Calculated properties

Calculations on Ag4CuIn3 (space group P3m1) with DFT (PBEsol) (remark: without LO-TO splitting) yield a maximum zone-center phonon frequency (no LO-TO splitting) of 199 cm-1.
Calculations on the Ru₂Y(10-10) surface (space group P6₃/mmc) (9.0 Å thick film) with MS1 yield a work function of 3.0 eV.
Calculations on a V(P)× center (site 5 of 5) in In₆P₅Sb (space group P3m1) (calculated in a cell of 36 atoms) with hybrid DFT (HSE06) yield a computed energy gap between occupied and unoccupied states of 0.000 eV.
With DFT (PBEsol), we obtain for a V(Pt)× center (next to 6 Al and 3 U) in AlPtU (space group P-62m) (27-atom supercell, referenced to the pure elements) an energy of formation of 3.9 eV.
With DFT (r2SCAN), we obtain for the BiSc₅(100) surface (space group Cmmm) (6.7 Å thick film) a work function of 3.2 eV.
With DFT (r2SCAN), we obtain for a neutral Sc vacancy in Y2ScGa2 (space group P4/mbm) (30-atom cell, from the pure elements) an energy of formation of 2.2 eV.
With mBEEF, we obtain for the (010) surface of RbVO3 (space group Pbcm) (5.7 Å film) a VBM depth below vacuum of 6.6 eV.
With DFT (PBEsol), we obtain for a neutral Cu vacancy in CuFeBr2I2 (space group C2) (30-atom cell) (remark: not the ground state) a total spin moment ms of the cell of 24 μB and a maximum site-projected spin moment of 3.478 μB.
Calculations on La₃GeN (space group P4/mbm) with DFT (PBEsol) (remark: without LO-TO splitting) yield a maximum zone-center phonon frequency (no LO-TO splitting) of 379 cm-1.
Calculations on Mg2Pd4Sn3 (space group C2/m) with HSE12 yield a computed VBM–CBM gap of 0.0 eV.
With HSEsol, we obtain for the ordered CaZnSi₀.₅Ge₀.₅(11-20) surface (space group P-6m2) (8.4 Å thick film) (remark: doubtful: it includes the strain energy of another functional's geometry) a surface energy γ of 1.2 J/m^2.
Calculations on a Sc(Hf) center in SnHfSr₂O₆ (space group P2₁/c) (substituted fraction x = 1/4) with DFT (r2SCAN) (remark: doubtful) yield an energy of substitution of 3.1 eV.
With PBEsol+U, we obtain for the (100) surface of DyAu2Al2 (space group P4/nmm) (4.3 Å film) a work function of 4.0 eV.
Calculations on a Gd(In) center (4-fold site) in indium monotelluride (space group I4/mcm) (substituted fraction x = 1/16) with PBEsol+SOC yield a computed energy gap between occupied and unoccupied states of 0.000 eV.
Calculations on a Ga(Al) center (next to 4 Rh and 4 Ru) in Al₆CoRh₃Ru₂ (space group Fmmm) (substituted fraction x = 1/12) with hybrid DFT (HSE06) (remark: doubtful) yield an electronic density of states near the Fermi level (within about 0.4 eV) of 0.190 states/eV per atom.
Calculations on PtIrGe₂ (space group P2₁/m) with HSE12 yield an electronic density of states near the Fermi level (within about 0.4 eV) of 0.124 states/eV per atom.
With DFT (r2SCAN), we obtain for a Pd(Ag) center (next to 5 Ag, 4 Au and 3 In) in In₂Ag₃Au₂ (space group C2/m) (substituted fraction x = 1/12) an energy of substitution of -0.5 eV.
Calculations on a Cu(Ni) center in Au₂NiSc₃ (space group P4/mmm) (substituted fraction x = 1/4) with DFT (PBEsol) yield an electronic density of states near the Fermi level (within about 0.4 eV) of 0.806 states/eV per atom.
Calculations on scandium monotelluride (space group P6₃/mmc) with DFT (r2SCAN) yield a lattice parameter along the a axis of 4.131 angstrom, a cell parameter along the c axis of 13.75 angstrom, a density of 5.640 g cm⁻³, an average nearest-neighbour interatomic distance of 2.919 angstrom and a shortest nearest-neighbor distance of 2.898 angstrom. In the lab, ScTe (P63/mmc) shows a = 4.097, c = 13.602 Å (293 K, diffraction). In the lab, ScTe (hexagonal, P63/mmc) shows a density of 5.65 g/cm³ (298 K).
Calculations on a Liᵢ× center in RhRb₂F₆ (space group P-3m1) (27-atom supercell, referenced to the pure elements) with r2SCAN+rVV10 yield an energy of formation of -4.0 eV.
Calculations on a Cu(Al) center (next to 3 C) in Al₆C₃N₂ (space group R-3m) (4.17% Cu doping) with DFT (PBEsol) (remark: doubtful) yield a total spin moment ms of the cell of 0.238 μB and a maximum site-projected spin moment of 0.033 μB.
Calculations on the ScYTe(100) surface (space group P4/nmm) (12.6 Å thick film) with DFT (r2SCAN) yield an average nearest-neighbour interatomic distance of 3.059 angstrom, a film thickness measured between the outermost atomic centers of 10.94 angstrom and a shortest nearest-neighbor distance of 3.005 angstrom.
With DFT (r2SCAN), we obtain for the NbVO₄(110) surface (space group C2/m) (3.7 Å thick film) a maximum site-projected spin moment of 1.533 μB.
With DFT (PBEsol), we obtain for a (11-20) thin film of radium oxide (≈12-Å-thick layer) a VBM depth below vacuum of 2.1 eV.
Calculations on a Se(Bi)× center in β-KP₂BiSe₆ (40-atom supercell, referenced to the pure elements) with MS1 (remark: doubtful: it includes the strain energy of another functional's geometry) yield an energy of formation of 2.2 eV.
With r2SCAN+SOC, we obtain for Zn₂Au₄LaMg (space group R-3m) an electronic density of states near the Fermi level (within about 0.2 eV) of 0.421 states/eV per atom.
With HSE06+D3(BJ), we obtain for Mo2ReSSe5 (space group Cm) (remark: doubtful: it includes the strain energy of another functional's geometry) an enthalpy of formation of -0.6 eV per atom.
With PBE0@PBE, we obtain for a 2D form of Ga₂InTeSe₂ (space group Cm) (2 monolayers) (remark: doubtful) a VBM depth below vacuum of 5.8 eV.
With PBEsol+DMFT, we obtain for a neutral Cu vacancy in Li2Cu2TeO6 (space group C2/m) (33-atom cell) a largest long-lived d-shell local moment in the paramagnetic state of 0.956 μB and a largest instantaneous d-shell magnetic moment of 1.002 μB.
With DFT (r2SCAN), we obtain for an In(Ir) center in Zn₃AuRhIrZr₃ (space group P3) (substituted fraction x = 1/6) an electronic density of states near the Fermi level (within about 0.4 eV) of 0.563 states/eV per atom.
With AM05, we obtain for a V(C)× center (site 2 of 3) in silicon carbide (space group Imm2) (calculated in a cell of 30 atoms) an electronic density of states near the Fermi level (within about 0.4 eV) of 0.139 states/eV per atom.
Calculations on a Sn(Al) center in Al₃ZnMg₃ (space group P6₃/m) (substituted fraction x = 1/12) with DFT (PBEsol) yield an electronic density of states near the Fermi level (within about 0.4 eV) of 0.397 states/eV per atom.